DFT results

With an optimally tuned hybrid (PBE-based, with a spin-orbit correction), we obtain for half-Heusler CdLiP in F-43m a calculated Eg,dir − Eg,fund (OT hybrid functional) of 0.00 eV.
Calculations on NbAgS2 in P63/mmc with GGA-PBE yield a magnetic moment per atom of 0.0 μ_B/atom.
With HSE, we obtain for InLuSe2 in R-3m a magnetic moment per atom of 0.0 μ_B/atom.
With r²SCAN+rVV10, we obtain for UO3 in Cmcm an average volume per atom of 14 Å^3/atom. Experiment gives UO3 (Pm-3m) a volume of 17.82 Å³/atom (diffraction).
Calculations on PHF2 in P212121 with r²SCAN+D4 yield a magnetic moment per atom of 0.0 μ_B/atom.
With r²SCAN, we obtain for ReSiB in Pnma a magnetic moment per atom of 0.0 μ_B/atom.
With GGA-PBE, we obtain for Ir2Os2CeB4 in P-4 a magnetic moment per atom of 0.0 μ_B/atom.
Calculations on CoY2TlO5 in Immm with HSE yield a calculated electronic band gap of 2.3 eV.
With r²SCAN, we obtain for alpha-cobalt metavanadate a D_calc of 4.24 g/cm^3 and a cohesive energy of the solid of 5.70 eV/atom.
Calculations on Li2CuVS4 in I-4 with r²SCAN yield a r2SCAN electronic dielectric constant of 8.67.
Calculations on TiThO4 in I41/a with r²SCAN yield an E_f of -3.7 eV/atom.
With r²SCAN+rVV10, we obtain for NiBr2 (nickel bromide) in Pnnm (no spin) an E_f of -0.4 eV/atom. Experimentally, NiBr2 (R-3m) has a formation enthalpy of -52 kcal/mol, or -0.752 eV/atom (298 K).
Calculations on Al2Ti3Sc3Ge2 in P4mm with GGA-PBE yield an E_f of -0.6 eV/atom.
Calculations on Tm2Ti2O5Te2 in I4/mmm with r²SCAN+rVV10 yield an E_f of -3.0 eV/atom.
Calculations on MnSrPF in P4/nmm (double counting: following, kelvin: 600) with PBEsol+DMFT at 600 K, paramagnetic yield an Eg (DMFT, paramagnetic) of 0.9 eV, a maximum persistent local magnetic moment along one axis in the paramagnetic state (DMFT) of 4.4 μ_B and a largest equal-time local moment along one axis in DMFT of 4.47 μ_B.
Calculations on Cs2CuVSe4 in Fddd with DD-r²SCANH with spin-orbit coupling yield an offset of the lowest direct gap above the band gap computed with DD-r²SCANH of 0.29 eV.